Crystal  Symmetry  Case  Method  Remark  Result  observed
monoclinic PtMnSi$_2$  P2$_1$  -  SOGGA  doubtful: it includes the strain energy of another functional's geometry  ΔE$_f$ -0.57 eV/atom  -
orthorhombic Ni$_3$Pd$_3$Co$_2$  Pmmm  -  SevenNet-l3i5 (machine-learned potential)  -  volume 12.8 Å^3/atom  -
trigonal ordered CdS$_{0.75}$Se$_{0.25}$  P3m1  -  DFT-PBEsol  -  calculated direct band gap 0.721 eV  -
orthorhombic GeSiC  Ima2  pressure: 3 GPa  DFT-PBEsol  -  volume 13.1 Å^3/atom  -
InAl7P2As6  Pm  -  PBEsol+D3(BJ)  doubtful: it includes the strain energy of another functional's geometry  ΔE$_f$ -0.36 eV/atom  -
In5GaN2As4  Cm  -2% biaxial strain in the (010) plane  DFT-r2SCAN  -  cell length a 20.45 Å; unit cell dimension b 4.050 Å; lattice parameter c 6.873 Å; crystallographic density D$_x$ 6.011 g cm⁻³; mean nearest-neighbor separation 2.309 Å; shortest As–neighbor distance in the first coordination shell 2.493 Å  -
WVS₄  No. 8  -  r²SCAN+D3(BJ)  -  average DOS within approximately ±0.2 eV of the Fermi level 0.432 states/eV per atom  -
monoclinic CF$_2$OS  P2$_1$/c  -  HSE06+D3  -  shortest C–neighbor distance in the first coordination shell 1.188 Å; distance from C to its farthest first-shell neighbor 1.188 Å  -
η-Sn$_4$Au  Ccce  ε$_{biax}$ = +2% in the (001) plane, all other strains zero  DFT-r2SCAN  -  calculated E$_g$ 0.00 eV  -
orthorhombic Cu$_2$SiSe$_3$  Cmc2$_1$  -  DFT-r2SCAN  -  volume 20.7 Å^3/atom  -
γ''-NbNi3  I4/mmm  -1.5% biaxial strain in the (001) plane  DFT-PBEsol  -  volume 11.7 Å^3/atom  unstrained NbNi3 (I4/mmm): volume 12.14 Å³/atom (diffraction)
rhombohedral Rh$_3$TiCa$_2$  R$\bar{3}$m  -  DFT-r2SCAN  -  average DOS within approximately ±0.2 eV of the Fermi level 0.732 states/eV per atom  -
triclinic Ni$_4$RuCo$_3$Si$_4$  P$\bar{1}$  ε$_{biax}$ = +2% in the (100) plane, all other strains zero  DFT-HSE06  -  average DOS within approximately ±0.4 eV of the Fermi level 0.504 states/eV per atom  -
cubic SnNiLuLi  F$\bar{4}$3m  -  EV93  -  hole effective mass (harmonic mean over directions) 0.270 m_0  -
tetragonal Al$_4$NiCoRu$_2$  P4mm  -  DFT-PBEsol  -  elastic constant C$_{33}$ 337.7 GPa; elastic constant C$_{44}$ 124.8 GPa; Poisson's ratio (Hill) 0.267; v$_L$ (polycrystal) 6.920 km s⁻¹; speed of sound (shear waves, polycrystal) 3.899 km s⁻¹; Debye temperature Θ$_D$ from the average sound velocity 557.9 K  -
trigonal ordered Sn$_{0.5}$Ge$_{0.4375}$Si$_{0.0625}$  P3m1  +1.5% biaxial strain parallel to (11$\bar{2}$0)  PET-OMat-S (machine-learned potential)  -  volume 30.5 Å^3/atom  -
rhombohedral In$_4$CuNi$_2$  R$\bar{3}$m  -  vdW-DF3-opt2  -  average DOS within approximately ±0.2 eV of the Fermi level 0.514 states/eV per atom  -
triclinic C$_6$H$_4$F$_4$Br$_2$N$_2$  P$\bar{1}$  -  HSE06+D3  -  calculated direct band gap 4.838 eV  -
trigonal Nb$_3$TiS$_8$  P$\bar{3}$m1  -3% biaxial strain parallel to (0001)  GFN1-xTB (tight binding)  doubtful: it relaxed to a cell whose proportions differ from the given one's by over 8%  average DOS within approximately ±0.4 eV of the Fermi level 0.913 states/eV per atom; energy difference ΔE with respect to the unstrained lattice 10.00 meV/atom; avg. in-plane stress (+ = tension) -3.982 GPa  -
monoclinic BaAs$_3$  C2/m  uniaxially strained by +1% along [001]  DFT-r2SCAN  -  cell length a 10.20 Å; unit cell dimension b 7.823 Å; lattice parameter c 6.160 Å; crystallographic density D$_x$ 5.333 g cm⁻³; mean nearest-neighbor separation 2.661 Å; shortest Ba–neighbor distance in the first coordination shell 3.280 Å  BaAs3 (C2/m): a = 10.162 Å (quoted crystal data, on the paper's own axes)
cubic PdRb$_2$H$_6$  Fm$\bar{3}$m  -  RPA@r²SCAN  -  ΔE$_f$ -0.22 eV/atom  -
α-TeO2  P41212  -  DD-r²SCANH  -  calculated direct band gap 4.798 eV  smallest direct gap 3.79 eV (alpha-TeO2 (paratellurite), powder, diffuse reflectance spectroscopy)
HfPd2In  P4/mmm  -0.75% uniaxial strain along [100]  DFT-PBEsol  -  min. optical phonon freq. at Γ (imag. as negative) 87.74 cm^-1  -
Ru4Co2NiAl7  C2/m  -  MS-B86bl  doubtful: it includes the strain energy of another functional's geometry  ΔE$_f$ -0.72 eV/atom  -